Cu18BeO (R3m, No. 160) / DFT-r2SCAN / volume per atom 11.5 Å^3/atom
NaLi2Ge3SeS5 (P-1, No. 2) / DFT-HSE06 / volume per atom 23.5 Å^3/atom
TiV9O25 (P-1, No. 2) / DFT-HSE06 / volume per atom 14.1 Å^3/atom
LiNi7Mo8O32 (P2, No. 3) / DFT-r2SCAN / volume per atom 10.4 Å^3/atom
NaCa3Mn8O16 (Pm, No. 6) / r²SCAN+U / volume per atom 10.7 Å^3/atom
LiReN2 (P63/mmc, No. 194) / DFT-HSE06 / volume per atom 9.0 Å^3/atom
Pr3AsO6 (Cc, No. 9) / DFT-r2SCAN / volume per atom 16.3 Å^3/atom
LaAcN2 (Pmn21, No. 31) / r²SCAN+rVV10 / volume per atom 19.9 Å^3/atom
Mg3CTe (Pm-3m, No. 221) / r²SCAN+rVV10 / volume per atom 17.8 Å^3/atom
KC7Bi3 (P6/m, No. 175) / r²SCAN+rVV10 / volume per atom 18.9 Å^3/atom
Hf12O23 (P1, No. 1) / DFT-r2SCAN / volume per atom 11.8 Å^3/atom
Lu5Pd2Au (P4/ncc, No. 130) / DFT-r2SCAN / volume per atom 23.1 Å^3/atom
Tc2Ga3Si (P4mm) / DFT-r2SCAN / volume per atom 14.0 Å^3/atom
BaCu2SiTe2Se2 (P3121, No. 152) / r²SCAN+rVV10 / volume per atom 26.7 Å^3/atom
In6Al6SbAs11 (P1, No. 1) / r²SCAN+rVV10 / volume per atom 25.7 Å^3/atom
cubic HfV2O7 (Pa-3, No. 205) / DFT-r2SCAN / volume per atom 17.5 Å^3/atom; vs experimental value: volume = 16.77 Å³/atom (diffraction)
Fe4CoAs4 (I4/m) / DFT-r2SCAN / volume per atom 14.9 Å^3/atom
Ba2PdO3 (Immm, No. 71) / r²SCAN+rVV10 / volume per atom 17.2 Å^3/atom; vs experimental value: volume = 17.39 Å³/atom (diffraction)
Y7AlSi8O28 (P2) / PBE0 / volume per atom 12.5 Å^3/atom
Mn3H13P7O17 (P1, No. 1) / r²SCAN+U+rVV10 / volume per atom 13.1 Å^3/atom
CaAl2ThO6 (Pmn21, No. 31) / DFT-r2SCAN / volume per atom 10.5 Å^3/atom
MgTeO3 (R-3) / r²SCAN+rVV10 / volume per atom 14.6 Å^3/atom
Rb2Fe2SnSi5O16 (P1, No. 1) / r²SCAN+U / volume per atom 15.7 Å^3/atom
Ta18N29 (Amm2) / DFT-r2SCAN / volume per atom 13.1 Å^3/atom